First-principles data

Mg (C2/m) | EAM (force field) | G_VRH: 18.62 GPa | polycrystalline Young's modulus (Hill): 47.87 GPa | energy relative to the P63/mmc phase: -2.05 meV/atom | ν_VRH: 0.285 | isotropic aggregate VP: 5.912 km s⁻¹ | polycrystalline transverse sound velocity: 3.240 km s⁻¹ [experiment: Mg (P63/mmc): Young's modulus 43.6 GPa, Poisson's ratio 0.29 (polycrystal, 295 K), longitudinal speed of sound 5790 m/s (ultrasonic); Mg (hcp, P63/mmc): shear modulus 16.7 GPa (single crystal, minimum over crystal directions), transverse speed of sound 3.151 km/s]
Sr2ZrNbO6 (P4/mmm) | SevenNet-0 (machine-learned potential) | G_VRH: 71.48 GPa | polycrystalline Young's modulus (Hill): 186.2 GPa | stiffness matrix element C11: 301.9 GPa | stiffness matrix element C12: 80.85 GPa | stiffness matrix element C13: 85.93 GPa | stiffness matrix element C33: 303.9 GPa
Cd2Hg3S3Se2 (R3m) | PET-OMAD-S (machine-learned potential) | G_VRH: 14.01 GPa | polycrystalline Young's modulus (Hill): 38.74 GPa | stiffness matrix element C11: 75.80 GPa | stiffness matrix element C12: 48.75 GPa | stiffness matrix element C13: 39.96 GPa | stiffness matrix element C33: 86.56 GPa
MoTiN2 (P4/mmm) | PET-OMat-S (machine-learned potential) | G_VRH: 83.43 GPa | polycrystalline Young's modulus (Hill): 227.7 GPa | stiffness matrix element C11: 408.4 GPa | stiffness matrix element C12: 298.7 GPa | stiffness matrix element C13: 151.1 GPa | stiffness matrix element C33: 503.9 GPa
BiInGa2O6 (R3) | SevenNet-l3i5 (machine-learned potential) | G_VRH: 52.57 GPa | polycrystalline Young's modulus (Hill): 141.0 GPa | stiffness matrix element C11: 247.9 GPa | stiffness matrix element C12: 130.9 GPa | stiffness matrix element C13: 96.66 GPa | stiffness matrix element C33: 203.4 GPa
RuNiGeSi (P21/m) | PET-OMat-S (machine-learned potential) | G_VRH: 69.40 GPa | polycrystalline Young's modulus (Hill): 182.4 GPa
AgPd2Sn (Pmm2) | MACE-MPA-0 (machine-learned potential) | G_VRH: 22.10 GPa | polycrystalline Young's modulus (Hill): 61.99 GPa
TiWC2 (Pmm2) | MACE-MPA-0 (machine-learned potential) | G_VRH: 135.4 GPa | polycrystalline Young's modulus (Hill): 358.5 GPa | ν_VRH: 0.324 | isotropic aggregate VP: 7.158 km s⁻¹ | polycrystalline transverse sound velocity: 3.653 km s⁻¹ | Debye characteristic temperature from elastic data: 557.1 K
AlN | PET-MAD-S 1.6 (machine-learned potential) | G_VRH: 126.5 GPa | polycrystalline Young's modulus (Hill): 311.4 GPa | stiffness matrix element C11: 378.6 GPa | stiffness matrix element C12: 118.0 GPa | stiffness matrix element C13: 96.50 GPa | stiffness matrix element C33: 358.0 GPa [experiment: shear modulus 130 GPa, Young's modulus 345 GPa (298 K), C11 410 GPa (wurtzite, 300 K), C12 149 GPa, C13 99 GPa, C33 390 GPa (wurtzite, 300 K)]
Ti3W4 (Fmmm) | EAM (force field) | G_VRH: 65.54 GPa | polycrystalline Young's modulus (Hill): 176.2 GPa
Fe5Rh4Ni (P4/m) | MACE-MPA-0 (machine-learned potential) | G_VRH: 51.04 GPa | polycrystalline Young's modulus (Hill): 140.7 GPa | stiffness matrix element C11: 275.3 GPa | stiffness matrix element C12: 125.9 GPa | stiffness matrix element C13: 178.5 GPa | stiffness matrix element C33: 216.2 GPa
MgMnF4 (Cmmm) | PET-OMat-S (machine-learned potential) | G_VRH: 33.72 GPa | polycrystalline Young's modulus (Hill): 89.54 GPa | ν_VRH: 0.328 | isotropic aggregate VP: 6.206 km s⁻¹ | polycrystalline transverse sound velocity: 3.142 km s⁻¹ | Debye characteristic temperature from elastic data: 450.9 K
La2LuAlO6 (R-3) | SevenNet-l3i5 (machine-learned potential) (remark: doubtful: the cell is unstable against strain in DFT) | G_VRH: 61.24 GPa | polycrystalline Young's modulus (Hill): 162.8 GPa | stiffness matrix element C11: 271.1 GPa | stiffness matrix element C12: 125.7 GPa | stiffness matrix element C13: 97.73 GPa | stiffness matrix element C33: 250.9 GPa
Fe2PtNi (I4/mmm) | EAM (force field) | G_VRH: 45.18 GPa | polycrystalline Young's modulus (Hill): 124.7 GPa | stiffness matrix element C11: 187.0 GPa | stiffness matrix element C12: 164.2 GPa | stiffness matrix element C13: 162.5 GPa | stiffness matrix element C33: 213.8 GPa
Sc2InN3 (I4/mmm) | GGA-PBE | G_VRH: 122.3 GPa | polycrystalline Young's modulus (Hill): 300.2 GPa | stiffness matrix element C11: 372.9 GPa | stiffness matrix element C12: 69.44 GPa | stiffness matrix element C13: 116.7 GPa
HfTiN2 (P-6m2) | PET-MAD-S 1.6 (machine-learned potential) | G_VRH: 188.4 GPa | polycrystalline Young's modulus (Hill): 445.6 GPa | stiffness matrix element C11: 510.0 GPa | stiffness matrix element C12: 103.8 GPa | stiffness matrix element C13: 76.34 GPa | stiffness matrix element C33: 573.6 GPa
Sn3As4 (P-43m) | GGA-PBEsol | G_VRH: 23.03 GPa | polycrystalline Young's modulus (Hill): 58.57 GPa | stiffness matrix element C11: 62.83 GPa | stiffness matrix element C12: 32.69 GPa | stiffness matrix element C44: 30.61 GPa
Li2TaSbO6 (R-3) | SevenNet-0 (machine-learned potential) | G_VRH: 89.21 GPa | polycrystalline Young's modulus (Hill): 219.8 GPa | stiffness matrix element C11: 245.2 GPa | stiffness matrix element C12: 56.10 GPa | stiffness matrix element C13: 96.23 GPa | stiffness matrix element C33: 247.0 GPa
ZnCdGa4O8 (F-43m) | MACE-MPA-0 (machine-learned potential) | G_VRH: 60.18 GPa | polycrystalline Young's modulus (Hill): 160.2 GPa | stiffness matrix element C11: 203.8 GPa | stiffness matrix element C12: 135.1 GPa | stiffness matrix element C44: 87.61 GPa | ν_VRH: 0.331
HfZrNi6 (P-6m2) | PET-OMat-S (machine-learned potential) | G_VRH: 73.85 GPa | polycrystalline Young's modulus (Hill): 194.6 GPa | stiffness matrix element C11: 278.2 GPa | stiffness matrix element C12: 127.4 GPa | stiffness matrix element C13: 120.3 GPa | stiffness matrix element C33: 308.6 GPa
HfZrNb2O8 (Pm) | MACE-MPA-0 (machine-learned potential) | G_VRH: 70.49 GPa | polycrystalline Young's modulus (Hill): 189.7 GPa
TaIrO4 (P2_1/c) | MACE-MPA-0 (machine-learned potential) | G_VRH: 91.28 GPa | polycrystalline Young's modulus (Hill): 245.4 GPa | ν_VRH: 0.344 | isotropic aggregate VP: 5.803 km s⁻¹ | polycrystalline transverse sound velocity: 2.829 km s⁻¹ | Debye characteristic temperature from elastic data: 430.6 K
Pb6HgZnSe8 (P2/m) | GFN1-xTB (tight binding) | G_VRH: 29.70 GPa | polycrystalline Young's modulus (Hill): 79.41 GPa
SnGe4S5 (Cm) | MACE-MPA-0 (machine-learned potential) | G_VRH: 15.50 GPa | polycrystalline Young's modulus (Hill): 41.00 GPa | ν_VRH: 0.322 | isotropic aggregate VP: 3.721 km s⁻¹ | polycrystalline transverse sound velocity: 1.906 km s⁻¹ | Debye characteristic temperature from elastic data: 226.3 K
NbCoB (P-62m) | PET-OMat-S (machine-learned potential) | G_VRH: 137.0 GPa | polycrystalline Young's modulus (Hill): 347.4 GPa | stiffness matrix element C11: 416.1 GPa | stiffness matrix element C12: 141.7 GPa | stiffness matrix element C13: 191.8 GPa | stiffness matrix element C33: 361.3 GPa
wurtzite HgTe (P6_3mc) | GGA-PBEsol (remark: doubtful) | G_VRH: 12.91 GPa | polycrystalline Young's modulus (Hill): 35.09 GPa | stiffness matrix element C11: 59.48 GPa | stiffness matrix element C12: 37.11 GPa | stiffness matrix element C13: 26.88 GPa | stiffness matrix element C33: 72.86 GPa [experiment: HgTe (F-43m): shear modulus 14.7 GPa, Young's modulus 39.4 GPa (290 K, Hill average from single-crystal stiffnesses)]
MoGeSi (I4mm) | r2SCAN meta-GGA | G_VRH: 167.0 GPa | polycrystalline Young's modulus (Hill): 389.7 GPa | stiffness matrix element C11: 369.8 GPa | stiffness matrix element C12: 112.0 GPa | stiffness matrix element C13: 89.71 GPa | stiffness matrix element C33: 433.4 GPa
Li2CaSrH6 (P4/mmm) | GGA-PBEsol | G_VRH: 52.66 GPa | polycrystalline Young's modulus (Hill): 115.9 GPa | stiffness matrix element C11: 124.0 GPa | stiffness matrix element C12: 11.11 GPa | stiffness matrix element C13: 9.61 GPa
Hf3PtS3Se5 (P3m1) | MACE-MPA-0+D3(BJ) (machine-learned potential) | G_VRH: 21.70 GPa | polycrystalline Young's modulus (Hill): 55.94 GPa | stiffness matrix element C11: 128.3 GPa | stiffness matrix element C12: 31.82 GPa | stiffness matrix element C13: 16.69 GPa | stiffness matrix element C33: 52.63 GPa
InGaSb2 (P3m1) | DFT-LDA (remark: doubtful) | G_VRH: 25.52 GPa | polycrystalline Young's modulus (Hill): 65.36 GPa | stiffness matrix element C11: 84.60 GPa | stiffness matrix element C12: 34.39 GPa | stiffness matrix element C13: 26.15 GPa | stiffness matrix element C33: 104.8 GPa
Y4As2S3 (P-6m2) | r2SCAN meta-GGA | G_VRH: 32.98 GPa | polycrystalline Young's modulus (Hill): 85.42 GPa | stiffness matrix element C11: 121.9 GPa | stiffness matrix element C12: 58.50 GPa | stiffness matrix element C13: 33.52 GPa | stiffness matrix element C33: 130.9 GPa
Mg3P2 (P-3m1) | PET-MAD-S 1.6 (machine-learned potential) | G_VRH: 34.81 GPa | polycrystalline Young's modulus (Hill): 88.79 GPa | stiffness matrix element C11: 131.2 GPa | stiffness matrix element C12: 51.39 GPa | stiffness matrix element C13: 31.02 GPa | stiffness matrix element C33: 110.0 GPa